First-principles data

Within HSE06, U3SrK4O12 (space group No. 229) is found to have a calculated energy gap of 4.00 eV.

Co5Mn4Li3Ge4 (space group No. 215) was studied in PBE, where its calculated energy gap equals 0.00 eV.

Within optB86b-vdW, HgP2 (space group No. 186) is found to have a calculated energy gap of 0.66 eV.

CuVS2 (space group P31m) was studied in HSE06, where its calculated energy gap equals 0.99 eV.

In the lab, MoSeS (P3m1) shows a band gap of 1.96 eV (film, 1 layer, 13 K, scanning tunnelling spectroscopy). Within optB86b-vdW, MoSeS (space group No. 156) is found to have a calculated energy gap of 0.10 eV.

Within HSE06, VNiO3 (space group No. 12) is found to have a calculated energy gap of 3.58 eV.

Experiment gives Sm2O3 (phase not stated) a band gap of 5.0 eV. Within HSE06, Sm2O3 (space group No. 167) (remark: 4f levels left out) is found to have a calculated energy gap of 5.46 eV.

HgYRbS3 (space group No. 63) was studied in r2SCAN+rVV10, where its calculated energy gap equals 2.33 eV.

SrCa2AsN (space group Pnma) was studied in r2SCAN, where its calculated energy gap equals 0.97 eV.

Within r2SCAN, La2TlRb3O4 (space group No. 166) (non-spin-polarized) is found to have a calculated energy gap of 0.00 eV.

Within HSE06, Fe2CsTeSe2 (space group No. 63) is found to have a calculated energy gap of 1.73 eV.

Within HSE06, RbSb4F13 (space group P1) is found to have a calculated energy gap of 5.66 eV.

Within HSE06, CaZrTeO6 (space group P312) is found to have a calculated energy gap of 4.56 eV.

RbClF2 (space group No. 123) was studied in HSE06, where its calculated energy gap equals 4.50 eV.

ScBi2S4Br (space group No. 12) was studied in an optimally tuned hybrid with spin-orbit coupling, where its calculated energy gap equals 2.16 eV.

CrK3Cl5 (space group No. 15) was studied in r2SCAN+U+rVV10, where its calculated energy gap equals 2.24 eV.